First-principles data

According to TPSS, fluorite-type LaH2 (Fm-3m) has a mean atomic volume of 14.9 Å³/atom. Experiment gives it a volume of 15.17 Å³/atom (diffraction).